Simulation summary

crystal, space group, case, functional, remark, result, measured
LiNbO3-type lithium metatantalate, -, +1.5% uniaxial deformation along [11-20], PET-MAD-S 1.6+D3(BJ) (machine-learned potential), -, E_strain 1.450 meV atom⁻¹; uniaxial stress (tension positive) 3.021 GPa, -
ordered Cd₀.₂₅Zn₀.₇₅O, "Cm, #8", -, DFT-LDA, doubtful: it includes the strain energy of another functional's geometry, formation energy -1.47 eV/atom, -
Ca₂OF₂, "Cmmm, #65", P = 1.5 GPa, DFT (PBEsol), doubtful, harmonic average of the effective mass of holes over crystal directions 2.512 m_e, -
RuGe, Pm-3m, +1.2% uniaxial strain along [001], DFT-LDA, -, calculated bandgap 0.00 eV, "unstrained RuGe (B20 cubic, P213): band gap 0.15 eV (ceramic, electrical resistivity)"